{"formula": "Si3C", "sg": "C2/m", "case": "+1.5% biaxial strain in the (001) plane", "xc": "DFT (LDA)", "atomic volume [Å^3/atom]": 15}
{"formula": "Cu₆As₂O₆SeS", "sg": "R3, #146", "xc": "hybrid DFT (HSE06)", "remark": "doubtful: it relaxed to a cell whose proportions differ from the given one's by over 8%", "computed minimum vertical band gap [eV]": 1.181}
{"formula": "Mg₂CrSO₈", "sg": "Amm2, #38", "xc": "DFT (PBEsol)", "remark": "doubtful", "me* [m_0]": 2.65}
{"formula": "GaAl2B2Sb5", "sg": "R3m", "case": "-0.5% uniaxial strain along [0001]", "xc": "DFT (PBEsol)", "remark": "without LO-TO splitting", "maximum zone-center phonon frequency (no LO-TO splitting) [cm⁻¹]": 569}
{"formula": "B6NP5", "sg": "Pmm2", "xc": "DFT (r2SCAN)", "atomic volume [Å^3/atom]": 11}
{"formula": "alpha-Si₃N₄", "sg": "P31c, #159", "case": "+4.5% shear strain between [0001] and [11-20]", "measured": "unstrained Si3N4 (P31c): optical gap 5.6 eV (powder, diffuse reflectance edge)", "xc": "hybrid DFT (HSE06)", "computed minimum vertical band gap [eV]": 6.079}
{"formula": "Rh₃Pd₃Zn₃InGa₂", "sg": "Cmm2, #35", "case": "at 8 GPa", "xc": "DFT (PBEsol)", "lowest zone-centre optic mode frequency (negative when imaginary) [cm⁻¹]": 62.57}
{"formula": "Mg2Pd3Zn", "sg": "P4/mmm", "xc": "hybrid DFT (HSE06)", "atomic volume [Å^3/atom]": 15}
{"formula": "CaZr₂TeO₈", "sg": "Cmmm, #65", "xc": "SevenNet-l3i5+D3(BJ) (machine-learned potential)", "E_form [eV atom⁻¹]": -2.6}
{"formula": "MgGa₂SiSb₄", "sg": "I4̄2m, #121", "xc": "DD-r2SCANH", "computed minimum vertical band gap [eV]": 0.849}
{"formula": "AlInGaBAs₄", "sg": "Pm, #6", "xc": "DFT (PBEsol)", "remark": "without LO-TO splitting", "maximum zone-center phonon frequency (no LO-TO splitting) [cm⁻¹]": 571}
{"formula": "CdGeP₂ chalcopyrite", "case": "-0.5% biaxial strain in the (001) plane", "xc": "SCAN+rVV10", "energy relative to the unstrained structure [meV/atom]": 0.415, "avg. in-plane stress (+ = tension) [GPa]": -0.552}